Calculated properties

antifluorite dilithium telluride
functional: DFT (r2SCAN)
ΔH_f: -1.20 eV per atom
experiment: formation enthalpy = -1.23 eV/atom (298 K)

orthorhombic Dy₂Ba₃P₄S₁₆ [Pbcn, #60], structure from r2SCAN relaxation
functional: B3LYP
remark: 4f levels left out
theoretical E_g^dir: 3.81 eV

cubic AlZrNi₂ [Fm3̄m, #225]
functional: r2SCAN0
ΔH_f: -0.58 eV per atom

NaCl-type neodymium(III) nitride
functional: r2SCAN-L
ΔH_f: -1.52 eV per atom
experiment: formation enthalpy = -73 kcal/mol, or -1.58 eV/atom (NaCl type)

triclinic KSbSe₂ [P1̄, #2]
functional: r2SCANh
theoretical E_g^dir: 2.24 eV

D023 hafnium trialuminide [I4/mmm, #139]
functional: AM05
ΔH_f: -0.41 eV per atom
experiment: formation enthalpy = -148 kJ/mol (powder, 300 K, high-temperature direct drop calorimetry)

L12 FePt3 [Pm-3m]
functional: PBE0
atomic volume: 14.8 Å³ per atom
experiment: volume = 14.42 Å³/atom (diffraction)

KF [Fm-3m]
functional: PBE+D3
ΔH_f: -2.81 eV per atom
experiment: formation enthalpy = -569 kJ/mol (298 K)

CrSb2 [Pnnm]
functional: DFT (r2SCAN)
local spin moment on Cr: 3.09 Bohr magnetons
experiment: ordered moment = 1.94 μB (for Cr, by neutron diffraction)

monoclinic In₂Li₂SiSe₆ [Cc, #9]
functional: PBE0
cell length a: 12.750 Å
cell parameter along the b axis: 7.471 Å
c-axis length: 12.698 Å
∠(a, c): 109.70 degrees
experiment: a = 12.621, b = 7.379, c = 12.58 Å (single crystal, 296 K, single-crystal diffraction, on the paper's own axes)

hexagonal terbium indate [P6₃cm, #185]
functional: optB88-vdW
cell length a: 6.347 Å
c-axis length: 12.358 Å
experiment: a = 6.319, c = 12.295 Å (hexagonal YMnO3 type)

cubic gallium(III) antimonide
functional: HSEsol
c33: 92.7 GPa
c44: 47.2 GPa
c66: 47.2 GPa
experiment: C44 = 43.22 GPa (single crystal, 300 K)

α-VIr [Cmmm]
functional: DFT (PBE)
net spin moment: 0.00 μB per atom

TiRh [P4/mmm]
functional: vdW-DF-cx
atomic volume: 14.5 Å³ per atom
experiment: volume = 14.95 Å³/atom (diffraction)

CdI2-type zirconium(IV) selenide, geometry optimized at the r²SCAN+rVV10 level
functional: TASK
theoretical band gap: 1.07 eV
experiment: band gap = 1.1 eV (1T)

monoclinic digallium trisulfide [Cc, #9]
functional: OFR2
remark: without LO-TO splitting
maximum zone-center phonon frequency (no LO-TO splitting): 396 cm^-1
experiment: highest zone-centre phonon = 407 cm⁻¹ (powder, Raman scattering)

orthorhombic Rh₂Si [Pnma, #62]
functional: PET-MAD (a learned potential that was trained on r2SCAN), at its own relaxed structure and not DFT's
atomic volume: 13.2 Å³ per atom

cubic V₄GaS₈ [F4̄3m, #216]
functional: hybrid DFT (HSE06)
atomic volume: 18.4 Å³ per atom
experiment: volume = 17.34 Å³/atom (diffraction)

cubic disodium molybdate
functional: vdW-DF2
theoretical band gap: 4.10 eV
experiment: optical gap = 4.57 eV (absorption edge from [F(R)hv]^2 plot, UV-Vis diffuse reflectance)

orthorhombic GaGd₄SbS₉ [Aea2, #41]
functional: r2SCAN+D3
local spin moment on Gd: 6.97 Bohr magnetons

monoclinic rhodium monosilicide [P2₁/c, #14]
functional: revPBE+D3
atomic volume: 12.6 Å³ per atom
experiment: volume = 13.04 Å³/atom (diffraction)

tetragonal Pb₂RbBr₅ [I4/mcm, #140]
functional: PBE0
atomic volume: 34.4 Å³ per atom
experiment: volume = 32.05 Å³/atom (diffraction)

tetragonal dinickel boride [I4/mcm, #140]
functional: LAK
cell length a: 4.989 Å
c-axis length: 4.274 Å
experiment: a = 4.99 Å

double perovskite barium zinc tungstate, structure from r2SCAN relaxation
functional: r2SCANh
theoretical band gap: 4.26 eV